Computed values

PBEsol+D3(BJ)+SOC run on ZnIn2S4 (I-4) finished: electron band mass = 0.18 m_e
PBE0@PBE run on β-K₂Hg₃Ge₂S₈, strained +3.38% in shear between [001] and [010] finished: calculated electronic band gap = 3.14 eV [lab value: unstrained K2Hg3Ge2S8 (C2): optical gap 2.7 eV (at an unstated temperature)]
DFT-PBE run on monoclinic ordered TiSi₀.₅Ge₁.₅ (Pc) finished: density of states N(E) averaged over approximately E_F ± 0.4 eV = 0.375 states/eV per atom, energy per atom referenced to the C2 atomic arrangement = -4.086 meV per atom
DFT-PBEsol run on PbGeNAs (P3m1) finished: density of states N(E) averaged over approximately E_F ± 0.2 eV = 0.335 states/eV per atom
SevenNet-l3i5 (machine-learned potential) run on trigonal Sr₃MgNb₂O₉ (P-3m1), uniaxial strain ε = +1% along [11-20] finished: strain energy E_s = 0.725 meV per atom, axial stress under uniaxial loading (tensile positive) = 1.736 GPa
DFT-PBE run on rock-salt InN (Fm-3m), started as Cmcm finished: mean atomic volume = 13.0 Å3/atom [lab value: InN (P63mc): volume 15.39 Å³/atom (diffraction)]
DFT-PBE run on hexagonal SnCdTe₂ (P-6m2) finished: density of states N(E) averaged over approximately E_F ± 0.2 eV = 0.202 states/eV per atom
DFT-PBEsol run on ZrGeSi2O8 (C2/m), at 4 GPa finished: mean atomic volume = 9.3 Å3/atom
HSE06@PBE run on monoclinic Na₃BN₂ (P2₁/c), +1.6% equibiaxial strain in (100) finished: calculated lowest direct bandgap = 2.971 eV
DFT-PBEsol run on trigonal HfTi₂W₃N₆ (P3m1) finished: formation energy = -1.04 eV/atom
DFT-PBE run on hexagonal Ni₃AgCuIn (P-6m2), P = 2.5 GPa finished: mean atomic volume = 13.7 Å3/atom
PET-OMAD-S (machine-learned potential) run on Sn₂GeMgO₄, isolated sheet, uniaxial strain of +1.6% parallel to the shortest primitive vector finished: strain energy E_s = 0.877 meV per atom, uniaxial stress as force per unit width (positive for tension) = 0.500 N/m
DFT-PBE run on orthorhombic K₂Sr₈Si₃S₅ (Fmm2), P = 1 GPa (remark: doubtful: the average over energy may be far from the value at the Fermi level itself, and can even change the other way) finished: density of states N(E) averaged over approximately E_F ± 0.4 eV = 0.469 states/eV per atom
DFT (LDA) run on α-SnSe (Pnma), -2.4% biaxial strain in the (100) plane finished: strain energy E_s = 9.130 meV per atom, mean in-plane stress σ_∥ (positive = tensile) = -2.196 GPa
WC run on tetragonal Mg₄NSbCl₂ (I-4m2) finished: calculated electronic band gap = 0.52 eV
WC run on trigonal ordered AlAs₀.₅Sb₀.₅ (P3m1) finished: harmonic mean of the directional hole effective masses = 0.216 m_e, VRH shear modulus G = 32.05 GPa, E_VRH = 81.66 GPa, elastic constant C11 = 107.1 GPa, elastic constant C12 = 40.87 GPa
MACE-MPA-0 (machine-learned potential) run on monoclinic CoZn₅O₆ (Cm) (remark: not the ground state) finished: lowest optical phonon frequency at Γ (imaginary shown as negative) = 89.76 1/cm
PET-MAD-S 1.6 (machine-learned potential) run on ferroelectric LiNbO3 (R3c) finished: lowest optical phonon frequency at Γ (imaginary shown as negative) = 158.8 1/cm
DFT (LDA) run on rutile HfO₂ finished: calculated lowest direct bandgap = 3.755 eV [lab value: HfO2 (monoclinic, P21/c): smallest direct gap 5.61 eV (powder, 300 K, diffuse reflectance)]
GW (G0W0@PBE) run on hexagonal La₂SSe₂ (P-6m2), -1.2% equibiaxial strain in (10-10) finished: calculated electronic band gap = 1.99 eV
PBE+D3(BJ) run on hexagonal ordered W₀.₂₅Mo₀.₇₅S₂ (P-6m2), -1% equibiaxial strain in (0001) finished: (0001) out-of-plane strain = 0.344 %
DFT-PBE run on hexagonal CaFe₂AlC₃ (P6₃/mmc) finished: mean atomic volume = 11.4 Å3/atom
DFT-PBEsol run on TiCo2Be (Fm-3m) finished: mean atomic volume = 10.5 Å3/atom
MACE-MPA-0 (machine-learned potential) run on trigonal Pb₃C₂Ge (P3m1), +1.5% equibiaxial strain in (0001) finished: strain energy E_s = 1.654 meV per atom, mean in-plane stress σ_∥ (positive = tensile) = 0.723 GPa
DFT-PBE run on tetragonal YScGaN₃ (I4mm) (remark: doubtful) finished: direction-averaged optical dielectric constant = 12.47
PBE+D3(BJ) run on monoclinic ordered Cd₀.₆Hg₀.₄S₀.₄Te₀.₆ (Cm) finished: formation energy = -0.32 eV/atom
BLYP run on MnTi2O4 (Fd-3m), +1.5% uniaxial strain along [110], other dimensions held finished: net magnetic moment μ = 0.50 μB per atom
PBEsol+SOC run on cubic AuPdZn₂ (Fm-3m) (remark: doubtful: it includes the strain energy of another functional's geometry) finished: formation energy = -0.37 eV/atom
DFT-PBEsol run on ordered WSe₁.₅Te₀.₅, isolated sheet, +1.5% in-plane uniaxial strain perpendicular to the shortest lattice vector (remark: doubtful) finished: EA = 3.93 eV
PET-OMAD-S (machine-learned potential) run on Pt8Bi2Te (P4/mmm), at 4.5 GPa finished: mean atomic volume = 17.7 Å3/atom
Tersoff (force field) run on monoclinic ordered Si₀.₅Ge₀.₅ (Cm), +1.6% equibiaxial strain in (001) finished: mean atomic volume = 21.8 Å3/atom
DFT-r2SCAN run on trigonal Cu₂ScGaO₄ (P-3m1) finished: mean atomic volume = 11.9 Å3/atom